Within DFT (r2SCAN), Hf5In2N3 (R-3m) is found to have an average volume per atom of 15.7 Å³/atom.
Measurements on AlN (P63mc) at ambient pressure find a volume of 10.43 Å³/atom (diffraction). AlN (F-43m) (at 6 GPa) was studied in hybrid DFT (HSE06), where its average volume per atom equals 10.1 Å³/atom.